crystal & symmetry & method & result & expt. \\
\hline
LiMgSn$_2$Ta$_3$WO$_{16}$ & P1 & DFT-HSE06 & calculated least direct gap 4.31 eV & - \\
C$_6$H$_{12}$P$_6$O$_2$N$_8$Cl$_6$ & P$\bar{1}$ & DFT-HSE06 & calculated least direct gap 5.56 eV & - \\
Li$_7$TaO$_6$ & P$\bar{1}$ & DFT-HSE06 & calculated least direct gap 6.30 eV & - \\
GeSi & R$\bar{3}$m & DFT-HSE06 & calculated least direct gap 1.19 eV; calculated band gap with spin-orbit coupling 0.85 eV & Si0.5Ge0.5 (alloy, amorphous): optical gap = 1.45 eV (film, hydrogenated a-Si,Ge:H, about 50 at.% Ge, glow discharge, Tauc plot) \\
Ba3SiO & Pnma & DFT-HSE06 & calculated least direct gap 0.67 eV & - \\
LaTh$_2$ON$_3$ & Pnma & DFT-HSE06 & calculated least direct gap 2.18 eV; calculated band gap with spin-orbit coupling 1.67 eV & - \\
Sr2Ca2Ge2S3 & R-3m & DFT-HSE06 & calculated least direct gap 0.93 eV; calculated band gap with spin-orbit coupling 0.86 eV & - \\
Ag16B15NO32 & P1 & r²SCANh & calculated least direct gap 1.77 eV; calculated band gap with spin-orbit coupling 1.74 eV; density 4.36 g/cm³; energy above competing phases 97 meV/atom & - \\
ZnAs2O4 & P21/c & DFT-HSE06 & calculated least direct gap 5.00 eV; calculated band gap with spin-orbit coupling 4.84 eV & - \\
Ag$_2$CdGeSe$_4$ & Pmn2$_1$ & DFT-HSE06 & calculated least direct gap 0.97 eV & - \\
TlBa$_2$F$_7$ & R$\bar{3}$ & DFT-HSE06 & calculated least direct gap 4.80 eV & - \\
LiBe2BO4 & I-42m & DFT-HSE06 & calculated least direct gap 8.72 eV; density 3.00 g/cm³; energy above competing phases 36 meV/atom & - \\
SnTe & I4/m & r²SCANh & calculated least direct gap 1.30 eV; density 5.66 g/cm³; energy above competing phases 36 meV/atom & SnTe (rock salt, Fm-3m): band gap = 0.18 eV; SnTe (β, cubic, Fm-3m): density = 6.445 g/cm³ \\
CaLa$_2$SnO$_6$ & P2$_1$/c & DFT-HSE06 & calculated least direct gap 6.17 eV & - \\
Hf$_2$Ta$_4$Rh$_5$Ir$_2$Sb$_7$ & P1 & DFT-r2SCAN & calculated least direct gap 1.43 eV & - \\
LaScSi$_2$B$_2$O$_{10}$ & Pc & DFT-HSE06 & calculated least direct gap 6.42 eV; density 4.13 g/cm³; energy above competing phases 62 meV/atom & - \\
BC$_{18}$OF$_{15}$ & P$\bar{1}$ & DFT-HSE06 & calculated least direct gap 4.21 eV & - \\
CaHfN$_2$ & Fd$\bar{3}$m & DFT-HSE06 & calculated least direct gap 1.25 eV; calculated band gap with spin-orbit coupling 1.22 eV & - \\
Sr$_2$LaAlO$_5$ & P2$_1$/c & DFT-HSE06 & calculated least direct gap 5.76 eV; density 5.28 g/cm³; energy above competing phases 14 meV/atom & - \\
Na$_2$W$_2$O$_7$ & Cmce & DFT-HSE06 & calculated least direct gap 5.47 eV; calculated band gap with spin-orbit coupling 5.28 eV & - \\
La$_2$AlBN$_4$ & I$\bar{4}$ & DFT-HSE06 & calculated least direct gap 2.67 eV; calculated band gap with spin-orbit coupling 2.42 eV; density 6.26 g/cm³; energy above competing phases 456 meV/atom & - \\
wurtzite AlAs & - & DFT-HSE06 & calculated least direct gap 2.55 eV & AlAs (zincblende, F-43m): smallest direct gap = 3.02 eV (300 K) \\
Sr$_2$Sb$_2$O$_7$ & Fd$\bar{3}$m & DFT-HSE06 & calculated least direct gap 0.07 eV & - \\
HfTi$_2$O$_6$ & Pbcn & DFT-HSE06 & calculated least direct gap 4.92 eV; calculated band gap with spin-orbit coupling 4.90 eV; density 6.56 g/cm³; energy above competing phases 21 meV/atom & - \\
MgInAlS4 & P4122 & DFT-HSE06 & calculated least direct gap 2.83 eV; calculated band gap with spin-orbit coupling 2.83 eV & - \\
Sr5PtSe4 & R-3m & r²SCANh & calculated least direct gap 2.54 eV; calculated band gap with spin-orbit coupling 2.14 eV; density 5.18 g/cm³; energy above competing phases 49 meV/atom & - \\
BiGaS$_3$ & Pm & DFT-HSE06 & calculated least direct gap 2.91 eV; calculated band gap with spin-orbit coupling 1.97 eV & - \\
Ba3MgZn2O6 & P3112 & DFT-HSE06 & calculated least direct gap 4.29 eV & - \\
Be$_4$Sb$_2$Te$_3$ & I4$_1$/amd & DFT-HSE06 & calculated least direct gap 1.68 eV; calculated band gap with spin-orbit coupling 1.35 eV & - \\
HgS6Sc2Sn & I4_1/amd, no. 141 & DFT-HSE06 & calculated least direct gap 2.04 eV & - \\
Cd$_3$BeO$_4$ & Pmn2$_1$ & DFT-HSE06 & calculated least direct gap 1.84 eV & - \\
Be$_4$PoSe$_3$ & Pm & DFT-HSE06 & calculated least direct gap 2.01 eV; calculated band gap with spin-orbit coupling 1.66 eV & - \\